First-principles data

Calculations on LuNi2Al3 (P6/mmm) with r2SCAN yield a net spin moment of 0.0 μ_B/atom. Calculations on the (201) surface of Sr2HfTiO6 (P21/c) with r2SCAN yield an E_surf of 1.4 J/m2. Calculations on the (10-10) face of Au11Ba3Pt4 (P-62m) with r2SCAN yield an electron work function of 4.2 eV. With G0W0 from r2SCAN, we obtain for AlSbO4 (I41md) (start: r²SCAN) a minimum direct G0W0 band gap (r2SCAN starting point) of 4.35 eV and a r2SCAN-based G0W0 direct–fundamental gap difference of 0.00 eV. Calculations on B8Br3Ir6Pt2 (P-1) with r2SCAN yield a modulus of rigidity of 24 GPa and an elastic modulus (E) of 62 GPa. With r2SCAN+U, we obtain for MoO6Y2 (P2/c) a mass per unit volume of 5.51 g/cc and an energy above the convex hull of competing phases of 8 meV atom⁻¹. Calculations on GaMo15W16 (Immm) with r2SCAN yield a B0 of 291 GPa. Calculations on the (0001) face of Al8C9Si3 (R-3) with r2SCAN yield an E_surf of 0.9 J/m2. With r2SCAN, we obtain for Pd16Ta5Ti7 (Pmmm) a modulus of rigidity of 41 GPa and an elastic modulus (E) of 115 GPa. With r2SCAN, we obtain for GaMnO3 (C2/m) a modulus of rigidity of 62 GPa and an elastic modulus (E) of 160 GPa. With r2SCAN, we obtain for the (1 0 9) face of Co3NiPt5 (I4mm) an E_surf of 1.8 J/m2. With r2SCAN, we obtain for Y7Mg13 (P4/nmm) a mass per unit volume of 3.03 g/cc, an energy above the convex hull of competing phases of 33 meV atom⁻¹, a cohesive energy of 2.64 eV atom⁻¹ and a density of states at the Fermi energy of 0.60 per eV per atom. With r2SCAN, we obtain for the (1 0 3) face of CaGa2Ni2 (I4/mmm) an electron work function of 3.9 eV. Calculations on N4YZr3 (P63mc) with r2SCAN yield a modulus of rigidity of 150 GPa and an elastic modulus (E) of 371 GPa. Calculations on LuTa5C6 (C2/m) with r2SCAN yield a net spin moment of 0.0 μ_B/atom. Calculations on Sc2W3O12 (scandium tungstate) (P213) with r2SCAN yield a net spin moment of 0.0 μ_B/atom. With the study of a defect (r2SCAN+rVV10, along one configuration coordinate), we obtain for an As_Se center in Be3CdSe4 (Pmn21) a room-temperature linewidth of the acceptor emission band of 0.35 eV and a total Huang-Rhys (HR) factor of the defect centre of 7.2. Calculations on Cu2Pb5S8Sr2 (P-1) with DD-r2SCANH with spin-orbit coupling yield a minimum direct energy gap less the fundamental gap with the dielectric-dependent hybrid DD-r²SCANH of 0.19 eV. Calculations on B4CMoTi2 (P-6m2) with r2SCAN yield a mean atomic volume of 9 Å^3/atom. Calculations on the (0 0 1) face of Pt3Ru2V4 (I4/mmm) with r2SCAN yield an electron work function of 5.0 eV. Calculations on the (0 1 2) face of Ni2YZr (Pmn21) (no spin) with r2SCAN yield an E_surf of 1.6 J/m2. With r2SCAN, we obtain for Lu5N6Ta (C2/m) a modulus of rigidity of 167 GPa and an elastic modulus (E) of 397 GPa. With r2SCAN, we obtain for Ir2Sn3Ge (R-3m) a mass per unit volume of 11.00 g/cc, an energy above the convex hull of competing phases of 38 meV atom⁻¹, a cohesive energy of 4.90 eV atom⁻¹ and a density of states at the Fermi energy of 0.46 per eV per atom. Calculations on cubic spinel AgIn5S8 (F-43m) with r2SCAN yield a r2SCAN electronic dielectric constant of 7.07. Calculations on zinc-blende indium arsenide (F-43m) with HSEsol yield a calculated bandgap energy of 0.4 eV. Experimentally, it has a band gap of 0.35 eV (zincblende, 300 K). With r2SCAN+rVV10, we obtain for GeS2 (germanium disulfide) (R-3m) a B0 of 22 GPa. When GeS2 (amorphous) is measured, the bulk modulus is 13.5 GPa. Calculations on CsF2Na (Pnma) with r2SCAN+rVV10 yield a mass per unit volume of 4.36 g/cc, an energy above the convex hull of competing phases of 36 meV atom⁻¹ and a cohesive energy of 3.84 eV atom⁻¹. With r2SCAN, we obtain for the (1 1 2) face of GeO32Zr15 (I-42m) an E_surf of 1.3 J/m2. With r2SCAN, we obtain for GaHf2NTe2 (P-3m1) a net spin moment of 0.0 μ_B/atom. Calculations on SiC (silicon carbide) (Iba2) with HSE06 yield a calculated bandgap energy of 3.3 eV. In experiments on SiC (4H, P63mc), the band gap is 3.25 eV (indirect). With HSE06, we obtain for AsCu3S4 (P-43m) (no spin) a formation energy from the elements of -0.1 eV atom⁻¹. Measurements on AsCu3S4 (Pmn21) find a formation enthalpy of -172.2 kJ/mol, or -0.2231 eV/atom (powder, 298 K, EMF). Calculations on Li5Mo5Se8Ta (P1) with r2SCANh yield a formation energy from the elements of -0.9 eV atom⁻¹.